Calculated properties

hexagonal Ni₃Sn, (0001) facet, thickness t = 6.3 Å by DFT (PBEsol) (remark: doubtful) → density of states N(E) averaged over approximately EF ± 0.2 eV 1.046 states/eV per atom
tetragonal GeO₄Si (space group I-4), In-on-Si substitution, 1-in-4 doping, with +2.25% equibiaxial strain parallel to (001) by hybrid DFT (HSE06) → calculated largest Eg near the Fermi energy 4.706 eV, calculated E_LUMO − E_HOMO 0.563 eV, net spin magnetic moment per cell 1 Bohr magnetons, largest atomic spin magnetic moment 0.194 Bohr magnetons
orthorhombic intermetallic Fe₂PtCo (space group Pmmm), (110) facet, thickness t = 8.5 Å by DFT (PBE) → calculated band gap 0.0 eV
tetragonal CSi₅Sn₂ (space group P-42m) by GFN1-xTB (tight binding) → volume per atom 21 Å³ per atom
KF (space group Fm-3m), (001) surface, 21.2 Å film by DFT (LDA) (remark: doubtful: it includes the strain energy of another functional's geometry) → surface energy 0.3 J m-2
orthorhombic BLi₃S₃ (space group Pnma), neutral S vacancy (site 2 of 2), relative to the pure elements, supercell of 28 atoms by r²SCAN+D3(BJ) (remark: doubtful: it includes the strain energy of another functional's geometry) → formation energy 4.4 eV
monoclinic C₂Hf₃N₂Zr (space group Pm), neutral Zr vacancy, relative to the pure elements, supercell of 32 atoms by PET-OMat-S (machine-learned potential) → formation energy 4.9 eV
cubic intermetallic Li₂AgPd (space group Fm-3m), (110) facet, thickness t = 6.3 Å by DFT (PBE) → E_vac − EF 3.5 eV
monoclinic SiSn (space group Cm), Bi-on-Si substitution (site 3 of 5), site fraction 1/15 by DFT (PBEsol) → lattice constant a 7.398 angstrom, b-axis length 4.271 angstrom, c-axis length 17.64 angstrom, ⟨dNN⟩ (dopant site, 4-fold coordination) 2.839 angstrom, relative change in volume per atom 2.613 %
NaCuO2 (space group Cmcm), neutral O vacancy, 32-atom cell, from the pure elements by SevenNet-0 (machine-learned potential) → formation energy 1.9 eV
zinc-blende CdSe (space group F-43m), (110) surface, 11.0 Å film by DFT (r2SCAN) (remark: doubtful: it includes the strain energy of another functional's geometry) → surface energy 0.4 J m-2
orthorhombic BrCl₅CsRbSn (space group Imm2) by DFT (PBE) → calculated band gap 2.2 eV
cubic intermetallic TaAg₄W₃ (space group Im-3m) by EAM (force field) → modulus of rigidity (Hill average) 79.19 GPa, Young's modulus E in the Hill approximation 215.0 GPa, stiffness matrix element C11 306.1 GPa, stiffness matrix element C12 225.0 GPa, stiffness matrix element C44 123.7 GPa, ω_max(Γ) of the simulation cell 222.5 cm^-1
orthorhombic intermetallic Hf₃Ti (space group Imm2) by PET-OMat-S (machine-learned potential) → formation energy from the elements 0.0 eV per atom
orthorhombic Ta₂O₅ (tantalum oxide) (space group Cmmm), (110) facet, thickness t = 3.7 Å by HSE06@PBE → electron affinity χ 3.3 eV; vs experiment: Ta2O5 (phase not stated): electron affinity 3.3 eV
rhombohedral Bi₂Te₃ (bismuth telluride) (space group R-3m), ultrathin sheet, thickness of 2 layers by DFT (LDA) → cleaving energy 0.3 J m-2
Hf₂ZrS₆ (hafnium zirconium sulfide), ultrathin sheet by SevenNet-l3i5 (machine-learned potential) → average two-dimensional elastic modulus E2D 66.03 N/m
monoclinic AlAsInP (space group Pm) by PET-OMat-S+D3(BJ) (machine-learned potential) → volume per atom 24 Å³ per atom
tetragonal O₄SiSn (space group P-42₁m), (100) facet, thickness t = 6.7 Å by DFT (LDA) → calculated min. direct gap 1.748 eV
hexagonal FeTe, (11-20) facet, thickness t = 8.0 Å by DFT (PBEsol) → E_vac − EF 4.6 eV; vs experiment: FeTe (P4/nmm): work function 4.43 eV (film, 10 layers, (001) face, UPS)
cubic EuB₆ (europium boride) (space group Pm-3m), neutral Eu vacancy, cell size N_atoms = 28 by r²SCAN+D4 → net spin magnetic moment per cell 19.65 Bohr magnetons, largest atomic spin magnetic moment 6.600 Bohr magnetons
trigonal AsGaInSb (space group P3m1), (11-20) facet, thickness t = 4.4 Å by DFT (PBE) → calculated min. direct gap 1.484 eV
HfZrTiSe6 (space group P312) by DFT (LDA) → calculated band gap 0.0 eV
orthorhombic Sc₇AlN₈ (scandium aluminum nitride) (space group Cmmm), neutral Sc vacancy (site 1 of 3), cell size N_atoms = 32 by DFT (LDA) (remark: doubtful) → net spin magnetic moment per cell 0.175 Bohr magnetons, largest atomic spin magnetic moment 0.027 Bohr magnetons